Computed values

At the MACE-MPA-0 (machine-learned potential) level, Ta2VN3 (P-62m) shows a formation energy of -0.97 eV/atom.

According to PET-OMAD-S (machine-learned potential), chalcopyrite magnesium germanium diarsenide has a bulk modulus of 55 GPa.

At the GGA-PBEsol level, Sc3AlN4 (I4/mmm) (ε_biax = +0.5% in the (001) plane) shows an elastic constant C33 of 439.2 GPa, an elastic constant C44 of 180.0 GPa, an energy relative to the unstrained cell of 0.623 meV/atom, a mean in-plane stress, positive in tension of 2.137 GPa, a Poisson's ratio (Hill average) of 0.196 and a longitudinal speed of sound in a polycrystal of 10.04 km/s.

According to PET-OMAD-S (machine-learned potential), ferroelectric LiTaO3 (R3c) has a shear modulus (Hill average) of 89.24 GPa, a Young's modulus (Hill average) of 217.2 GPa, an elastic constant C11 of 229.3 GPa, an elastic constant C12 of 51.94 GPa, an elastic constant C13 of 82.73 GPa and an elastic constant C33 of 266.2 GPa. As measured, it has a shear modulus of 92.02 GPa (trigonal, 298 K, Hill average of single-crystal elastic constants), a Young's modulus of 200 GPa (approximate value), a C11 of 233 GPa (trigonal, single crystal), a C12 of 47 GPa (single crystal, 298 K), a C13 of 81.2 GPa (single crystal, 298 K) and a C33 of 278.1 GPa (single crystal, 298 K, constant electric field).

At the GGA-PBEsol level, rock-salt barium monosulfide (ε_biax = +1.5% in the (111) plane) shows a volume of 32.4 Å³/atom. When unstrained BaS (Fm-3m) is measured, the volume is 32.58 Å³/atom (diffraction).

According to GGA-PBE, Hg2SeS (P-4m2) has a volume of 28.8 Å³/atom.

At the r2SCAN meta-GGA level, LaCu2 (P6/mmm) (+2.4% [0001] uniaxial strain, lateral dimensions fixed) shows a density of states within about 0.2 eV of the Fermi level of 0.600 states/eV per atom, a mean Fermi velocity of 5.559 10⁵ m/s, a Drude plasma energy (mean over directions) of 5.168 eV, a Drude plasma energy (in the basal plane) of 5.560 eV, a Drude plasma energy (along c) of 4.275 eV and a resistivity times mean free path, ρλ (mean over directions) of 11.55 10⁻¹⁶ Ω m².

According to GGA-PBEsol, wurtzite zinc telluride has a lattice constant a of 4.280 Å, a lattice constant c of 7.046 Å, a density of 5.732 g/cm³ and a mean distance to the nearest neighbour of 2.627 Å. Experiment gives it a = 4.31, c = 7.09 Å (wurtzite, 298 K). Experiment gives ZnTe (zincblende, F-43m) a density of 5.7 g/cm³.

According to GGA-PBEsol, TaWNb2 (Fm-3m) has a bulk modulus of 221 GPa.

According to PW91, ZrPtGe (F-43m) (-2% uniaxial strain along [110]) has a computed smallest direct gap of 1.607 eV.

According to PET-OMAD-S (machine-learned potential), NbRu2Al (P4/mmm) has a volume of 14.4 Å³/atom. Experimentally, NbRu2Al (Fm-3m) has a volume of 14.43 Å³/atom (diffraction).

According to SCAN, Ru2IrNi (P-6m2) has a density of states within about 0.2 eV of the Fermi level of 0.908 states/eV per atom and a mean Fermi velocity of 4.436 10⁵ m/s.

According to PET-OMAD-S (machine-learned potential), cubic diamond (carbon) (ε_biax = -0.8% in the (001) plane) has a mean lattice thermal conductivity at 300 K of 2193 W/(m K), a lattice thermal conductivity across the c axis at 300 K of 2186 W/(m K), a lattice thermal conductivity along the c axis at 300 K of 2209 W/(m K) and a mean lattice thermal conductivity at 300 K with a single isotope of each element of 2928 W/(m K). As measured, unstrained C (diamond, Fd-3m) has a thermal conductivity of 2000 W/(m K), a thermal conductivity of 19.5 W/(cm K) (300 K) and a thermal conductivity of 2000 W/(m K) (type I).

According to GGA-PBEsol, L12 MgAg3 (Pm-3m) (-2.4% biaxial strain in (001), no Poisson relaxation) has a phonon-limited resistivity at 300 K of 2.7 μΩ cm.

According to DFT-LDA, ZnAl2Se4 (zinc aluminum selenide) (I-4) has a volume of 22.8 Å³/atom. Experimentally, ZnAl2Se4 (I-4) has a volume of 23.58 Å³/atom (diffraction).

At the PET-MAD-S 1.6 (machine-learned potential) level, NbMo2Pt (P42/mmc) shows a shear modulus (Hill average) of 67.92 GPa, a Young's modulus (Hill average) of 183.7 GPa, an elastic constant C11 of 367.8 GPa, an elastic constant C12 of 121.6 GPa, an elastic constant C13 of 134.1 GPa and an elastic constant C33 of 347.4 GPa.

At the AM05 level, LuNi2Sn (Fm-3m) (on the lattice of LuPd2Sn) shows a net magnetic moment of 0.00 μB/atom.

At the PET-MAD-S 1.6 (machine-learned potential) level, WMo3 (P4/mmm) shows a formation energy of 0.00 eV/atom.

According to GGA-PBEsol, HgTe (F-43m) (at 8 GPa) has a volume of 30.2 Å³/atom. Experiment gives HgTe (F-43m) at ambient pressure a volume of 33.85 Å³/atom (diffraction).

At the GGA-PBEsol level, NaYS2 (sodium yttrium sulfide) (R-3m) (P = 0.5 GPa) shows a lattice constant a of 3.924 Å, a lattice constant c of 19.65 Å, a density of 3.346 g/cm³, a mean distance to the nearest neighbour of 2.757 Å, a shortest distance from Y to its first shell of neighbours of 2.717 Å and a longest distance from Y to its first shell of neighbours of 2.717 Å. Measurements on NaYS2 (R-3m) at ambient pressure find a = 3.968, c = 19.89 Å (powder, diffraction).

According to GGA-PBEsol, TiNi2Ga (Fm-3m) (on the lattice of TiNi2Sn) has an elastic constant C44 of 44.86 GPa, a largest spin moment on one atom of 0.000 μB, a Poisson's ratio (Hill average) of 0.367, a longitudinal speed of sound in a polycrystal of 4.541 km/s, a transverse speed of sound in a polycrystal of 2.083 km/s and an elastic Debye temperature of 291.6 K.

At the rigid-ion Morse (force field) level, TiSiO4 (titanium orthosilicate) (I-4m2) shows a volume of 20.0 Å³/atom.

According to GGA-PBEsol, WC-type NbN (P-6m2) (+1% uniaxial strain along [11-20]) has a volume of 10.7 Å³/atom. In the lab, unstrained NbN (P-6m2) shows a volume of 10.44 Å³/atom (diffraction).

At the MACE-MPA-0 (machine-learned potential) level, ZrW2 (Fd-3m) shows a volume of 18.8 Å³/atom. Experimentally, it has a volume of 18.36 Å³/atom (diffraction).

According to PET-OMAD-S+D3(BJ) (machine-learned potential), CaZn2As2 (P-3m1) (P = 2 GPa) has a mean lattice thermal conductivity at 300 K of 6.174 W/(m K), a lattice thermal conductivity across the c axis at 300 K of 6.873 W/(m K), a lattice thermal conductivity along the c axis at 300 K of 4.776 W/(m K) and a mean lattice thermal conductivity at 300 K with a single isotope of each element of 6.250 W/(m K).

According to r2SCAN meta-GGA, TiMo2 (I4/mmm) (in the WMo2 lattice) has a lowest optical phonon at the zone centre (negative if imaginary) of 220.5 cm⁻¹.

According to PBE0, zinc-blende SiGe (F-43m) (at 1 GPa) has a computed band gap of 1.85 eV. Experiment gives Si0.5Ge0.5 (alloy, amorphous) an optical gap of 1.43 eV (film, hydrogenated a-Si,Ge:H, about 50 at.% Ge, magnetron sputtered, Tauc plot).

At the r2SCAN meta-GGA level, bcc vanadium metal (ε_biax = -0.5% in the (001) plane) shows a resistivity times mean free path, ρλ (in the basal plane) of 3.486 10⁻¹⁶ Ω m², a resistivity times mean free path, ρλ (along c) of 3.547 10⁻¹⁶ Ω m², an energy relative to the unstrained cell of 0.504 meV/atom and a mean in-plane stress, positive in tension of -1.203 GPa.

According to GGA-PBEsol, wurtzite boron monophosphide (P63mc) has an elastic Debye temperature of 1066 K. Measurements on BP (F-43m) find a Debye temperature of 985 K.

According to GGA-PBEsol, VNb (Pm-3m) (on the lattice of VMn) has a mean distance to the nearest neighbour of 2.457 Å and a mean distance from the Nb site to its 8 nearest neighbours of 2.457 Å.

At the PET-OMAD-S (machine-learned potential) level, SrGaSiH (P3m1) shows a bulk modulus of 52 GPa.

According to PBE+SOC, WMoCSi (P3m1) has a computed band gap of 0.00 eV.